Task: estimate the LDA result for 2H-InAs.
Answer: lattice constant a 4.259 Å, lattice constant c 7.001 Å, density 5.731 g/cm³, mean distance to the nearest neighbour 2.612 Å, shortest distance from In to its first shell of neighbours 2.612 Å and longest distance from In to its first shell of neighbours 2.619 Å
Experiment gives it a = 4.274 Å (wurtzite). Experiment gives InAs (F-43m) a density of 5.66 g/cm³ (300 K).

Task: estimate the MACE-MPA-0 (machine-learned potential) result for YAlO3 in R-3c.
Answer: energy relative to the I4/mcm structure -23.11 meV/atom

Q: What does SCAN give for LiAg3 in I4/mmm (+1.5% biaxial strain in the (001) plane)?
A: The density of states within about 0.2 eV of the Fermi level is 0.278 states/eV per atom and the mean Fermi velocity is 11.26 10⁵ m/s.

Task: estimate the r²SCAN result for HfZrH4 in Imma (remark: doubtful: the cells may differ in a second way, such as a distortion that only some of them made, so their differences needn't come from the stated change).
Answer: density 8.509 g/cm³, lattice constant a 6.453 Å, lattice constant b 10.25 Å and lattice constant c 6.460 Å

Q: What does HSE06@PBE give for InGaAlAs3 in Cm (+1% uniaxial strain along [001])?
A: The calculated band gap is 1.2 eV.

Q: What does GGA-PBEsol give for BaSrZr2O6 in Amm2 (on the lattice of BaSrTi2O6)?
A: The mean distance to the nearest neighbour is 2.087 Å and the mean distance from the Zr site to its 6 nearest neighbours is 2.001 Å.

Task: estimate the GGA-PBEsol result for cubic LaCoO3 in Pm-3m (at 1.5 GPa).
Answer: magnetic moment 0.3 μB per atom
As measured, LaCoO3 (perovskite, pseudocubic) has a saturation moment per atom of 0.7 μB (10 K, per Co, at 25 kOe in plane; epitaxial film, tensile-strained on SrTiO3/Si(100), SQUID magnetometry).

Q: What does GGA-PBE give for wurtzite InSb (+1.6% biaxial strain in the (0001) plane, other dimensions held) (remark: without LO-TO splitting)?
A: The highest zone-center phonon is 158 cm⁻¹.
Measurements on unstrained InSb (zincblende, F-43m) find a highest zone-centre phonon of 179.6 cm⁻¹ (300 K, polarized micro-Raman).

Task: estimate the rev-vdW-DF2 result for ClF3 in Cmc2_1.
Answer: density 2.524 g/cm³, mean distance to the nearest neighbour 1.720 Å, lattice constant c 6.190 Å and mean distance from the Cl site to its 2 nearest neighbours 1.689 Å
Experimentally, ClF3 (solid, Pnma) has a density of 2.53 g/cm³ (153 K).

Q: What does HSE give for Zn3In2S6 in P3m1 (+2.25% uniaxial strain along [1-100])?
A: The calculated smallest direct gap is 0.841 eV.
When unstrained Zn3In2S6 (P3m1) is measured, the band gap is 2.8 eV (optical absorption).

Task: estimate the GGA-PBEsol result for rhombohedral Sb in R-3m (at 0.5 GPa).
Answer: volume 30 Å³ per atom
Experiment gives Sb (R-3m) at ambient pressure a volume of 29.99 Å³/atom (78 K, diffraction).

Q: What does GGA-PBE give for SiO2 in I4_1/amd (remark: without LO-TO splitting)?
A: The highest zone-center phonon is 899 cm⁻¹.
As measured, SiO2 (P42/mnm) has a highest zone-centre phonon of 966.2 cm⁻¹ (Raman).

Task: estimate the GGA-PBEsol result for GeSi7 in Amm2 (+1% uniaxial strain along [001]).
Answer: calculated smallest direct gap 0.564 eV

Task: estimate the WC result for CsAgO in I4/mmm (at 4 GPa).
Answer: calculated band gap 1.3 eV

Q: What does optB88-vdW give for hcp Al in P63/mmc (remark: without LO-TO splitting)?
A: The highest zone-center phonon is 266 cm⁻¹.

Q: What does GGA-PBEsol give for Cu4In3AlO8 in C2/m (-1.5% biaxial strain in the (001) plane)?
A: The lattice constant a is 11.43 Å, the lattice constant b is 3.133 Å, the lattice constant c is 11.30 Å, the density is 6.229 g/cm³, the mean distance to the nearest neighbour is 1.885 Å and the shortest distance from Cu to its first shell of neighbours is 1.799 Å.